Computed values

formula; space group; case; functional; remark; calculated minimum direct band gap [eV]; experimental value
CuPt-ordered InP0.5As0.5; R3m; (11-20) surface plane, 4.2 Å film; PBE; -; 1.801; -
ordered In0.5Al0.5P0.5As0.5; P3m1; (11-20) surface plane, 4.1 Å film; HSE06; -; 2.825; -
HfSnO4; P21/m; (001) surface, 13.6 Å film; TPSS; -; 2.391; -
Mo2WS3Se3; Cm; sheet, 2 layers; PBE+D3(BJ); -; 1.373; -
Nb2AsP; Imm2; (010) surface, 3.4 Å film; PBE; doubtful: the gap is so narrow that the bands may be crossed or inverted; 0.074; -
Ta2O5; Cmmm; -; SCAN; -; 3.215; Ta2O5 (Amm2): band gap = 4.0 eV (powder, diffuse reflectance)
SiS2; P42/nmc; -; RPBE+D3; -; 1.957; -
CaSrSi; Pnma; (100) surface plane, 8.1 Å film; HSE06; -; 0.571; -
ordered Sr0.5Ca0.5Br2; R-3m; (11-20) surface plane, 10.4 Å film; RPBE; -; 3.875; -
Ga2O3; -; (100) film, about 12 Å thick; HSE06; -; 3.777; -
ferroelectric TaLiO3; -; (11-20) surface plane, 5.2 Å film; HSE06@PBE; -; 5.611; bulk TaLiO3 (R3c): smallest direct gap = 4.9 eV (298 K)
GeSb2Se2Te2; R3m; -; rev-vdW-DF2; doubtful: the gap is so narrow that the bands may be crossed or inverted; 0.114; -
BN; F-43m; (110) surface, 7.7 Å film; PBE; -; 3.064; BN (hexagonal layered, P63/mmc): smallest direct gap = 6.36 eV (film, 300 K, photocurrent excitation spectroscopy)
layered hexagonal AlN; -; (10-10) surface plane, 14.3 Å film; HSE06@PBE; -; 2.873; AlN (F-43m): smallest direct gap = 5.93 eV (film, spectroscopic ellipsometry)
PbBr2; P4_2/mnm; (100) surface plane, 10.6 Å film; HSE06@PBE; doubtful: the step to a band edge, which was taken from another method's bands, may not hold here; 3.494; bulk PbBr2 (Pnma): optical gap = 3.97 eV (8 K, polarized reflectance)
2H-PbI2; P-3m1; sheet, 1 layer; r²SCAN+D3(BJ); -; 3.310; bulk PbI2 (hexagonal, P-3m1): band gap = 2.32 eV (298 K)
MgO; -; (110) film, about 7 Å thick; HSE06@PBE; -; 3.506; -
ordered Sc0.5In0.5N; P4/mmm; (110) surface plane, 6.9 Å film; HSE06; -; 1.234; -
α-GeTe; -; (11-20) surface plane, 12.5 Å film; HSE06@PBE; -; 1.021; -
Ga3PAsSb; Imm2; -; PBE; doubtful: the gap is so narrow that the bands may be crossed or inverted; 0.087; -
zinc-blende CuCl; -; -; HSE06; -; 2.350; band gap = 3.4 eV (sphalerite, 4.2 K, direct)
GaIn2P3; I-4m2; (100) surface plane, 6.1 Å film; HSE06@PBE; -; 1.539; -
1T-HfSe2; -; sheet, 1 layer; LDA; -; 1.324; bulk HfSe2 (1T, P-3m1): smallest direct gap = 2.02 eV (reflectivity)
ordered Sn0.25Si0.25Ge0.5; R3m; (11-20) surface plane, 6.3 Å film, hydrogen-capped; rev-vdW-DF2; -; 1.396; -
wurtzite CdS; P6_3mc; -; AM05; -; 1.111; band gap = 2.4 eV (295 K)
B1 PbTe; -; (001) surface plane, 9.6 Å film; HSE03; -; 1.062; bulk PbTe (rocksalt, Fm-3m): smallest direct gap = 0.32 eV (300 K)
alpha-KHF2; I4/mcm; (100) surface plane, 5.6 Å film; r2SCAN; -; 7.925; -
Sb2POCl; P4/nmm; (100) surface plane, 3.9 Å film; PBEsol; -; 0.738; -
2H-SnS2; P-3m1; sheet, 2 layers; PBE+D3(BJ); -; 1.733; bulk SnS2 (P-3m1): smallest direct gap = 2.88 eV (optical measurement)
SnNaP; P6_3mc; (11-20) surface plane, 3.9 Å film; PBEsol; -; 0.892; -
TiSiC2; P3m1; (11-20) surface plane, 8.0 Å film; HSE06; -; 1.465; -
CuSrP; P6_3/mmc; (11-20) surface plane, 8.3 Å film; PBE; -; 0.638; -